With PBE, we obtain for SnFe₆As (P-6m2) (biaxial ε∥ = -2%, (0001) plane) a volume of 12.9 Å³ per atom. With MACE-MPA-0 (machine-learned potential), we obtain for RhCo (P4/mmm) a volume of 12.8 Å³ per atom. Calculations on CuLaSTe (P2₁/c) (biaxial ε∥ = +0.75%, (010) plane) with CHGNet 0.3.0 (machine-learned potential) yield a volume of 24.1 Å³ per atom. In experiments on unstrained CuLaSTe (P21/c), the volume is 23.46 Å³/atom (153 K, diffraction). With LDA, we obtain for SnPbC₂ (P-4m2) a volume of 17.1 Å³ per atom. With LDA, we obtain for rhombohedral barium metatitanate (biaxial ε∥ = +2.4%, (0001) plane) a volume of 12.9 Å³ per atom. Experiment gives unstrained BaTiO3 (R3m) a volume of 12.83 Å³/atom (diffraction). With PBEsol, we obtain for Sn₂NiPtTi₂ (R3m) a volume of 18.2 Å³ per atom. Calculations on NiGe2 (Cmce) (+1% biaxial strain in the (001) plane) with vdW-DF-cx yield a volume of 15.3 Å³ per atom. Calculations on nickelous oxide (R-3m) with PBE yield a volume of 9.3 Å³ per atom. In experiments on NiO (Fm-3m), the volume is 9.12 Å³/atom (diffraction). Calculations on SnPbSr₂O₆ (P4/mmm) (at 2.5 GPa) with PBEsol yield a volume of 14.0 Å³ per atom. With rVV10, we obtain for silver(I) nitrite (Imm2) a volume of 13.6 Å³ per atom. Experiment gives it a volume of 14.10 Å³/atom (diffraction). With MACE-MPA-0 (machine-learned potential), we obtain for ordered ZrGe₀.₅Si₀.₅O₄ (Pm) a volume of 11.0 Å³ per atom. With PET-OMat-S (machine-learned potential), we obtain for BaSr2Sn3O6 (C2) (-3.6% biaxial strain in the (001) plane) a volume of 17.9 Å³ per atom. With r2SCAN, we obtain for kotulskite (palladium monotelluride) (P6₃/mmc) a volume of 21.8 Å³ per atom. When PdTe (P63/mmc) is measured, the volume is 21.17 Å³/atom (diffraction). Calculations on Ta₂Zn₄O₉ (P-3c1) (biaxial ε∥ = +1%, (10-10) plane) with LDA yield a volume of 10.7 Å³ per atom. Calculations on CdZnS2 (P-4m2) with PBE yield a volume of 23.0 Å³ per atom. With optB88-vdW, we obtain for HgSnSeTe (R3m) a volume of 29.2 Å³ per atom. With optB88-vdW, we obtain for AgSbHf2O6 (R3) (remark: doubtful: it relaxed to a cell whose proportions differ from the given one's by over 8%) a volume of 14.1 Å³ per atom. With PBE, we obtain for strontium magnesium tetrafluoride (Cmc2₁) (biaxial ε∥ = -1%, (001) plane) a volume of 13.8 Å³ per atom. Experimentally, unstrained SrMgF4 (P21) has a volume of 13.31 Å³/atom (298 K, diffraction). Calculations on Bi₂Tl (P6/mmm) with MACE-MPA-0 (machine-learned potential) yield a volume of 32.3 Å³ per atom. Calculations on tetragonal perovskite TaSrNO₂ (biaxial ε∥ = +1.5%, (100) plane) with r2SCAN yield a volume of 13.2 Å³ per atom. Calculations on ordered In₀.₂₅Ga₀.₇₅Se₀.₂₅S₀.₇₅ (P3m1) ([0001] axis strained uniaxially by -2%) with PBEsol+D3(BJ) yield a volume of 21.7 Å³ per atom. Calculations on rocksalt titanium(IV) carbide (Fm-3m) with AM05 yield a volume of 9.9 Å³ per atom. Experiment gives it a volume of 10.13 Å³/atom (diffraction). With PBE, we obtain for FeRuBi₂O₆ (C2/m) a volume of 12.8 Å³ per atom. Calculations on cubic perovskite strontium tin oxide (at 5 GPa) with r2SCAN+SOC yield a volume of 13.0 Å³ per atom. As measured, SrSnO3 (Pnma) at ambient pressure has a volume of 13.07 Å³/atom (diffraction). Calculations on ordered Mg₀.₅Zn₀.₅Te (R-3m) with PBEsol yield a volume of 24.2 Å³ per atom. With rigid-ion Morse (force field), we obtain for CaZnO2 (P-4m2) (-1.5% biaxial strain in the (001) plane) (remark: doubtful: it relaxed to a cell whose proportions differ from the given one's by over 8%) a volume of 12.7 Å³ per atom. Calculations on ordered TaS₀.₂₅Se₁.₇₅ (P3m1) with PBE+D3(BJ) yield a volume of 20.8 Å³ per atom. Calculations on IrNiGeSi (P21/m) with PBE yield a volume of 14.3 Å³ per atom. Calculations on ordered HgS₀.₅Se₀.₅ (R3m) with Stillinger-Weber (force field) yield a volume of 26.6 Å³ per atom. With MACE-MPA-0 (machine-learned potential), we obtain for RbK2Mn2F7 (I4/mmm) (remark: not the ground state) a volume of 17.1 Å³ per atom. With MACE-MPA-0 (machine-learned potential), we obtain for Al₄MoNb (F222) a volume of 16.0 Å³ per atom. Calculations on cadmium gallium oxide spinel with PET-MAD-S 1.6 (machine-learned potential) yield a volume of 11.4 Å³ per atom.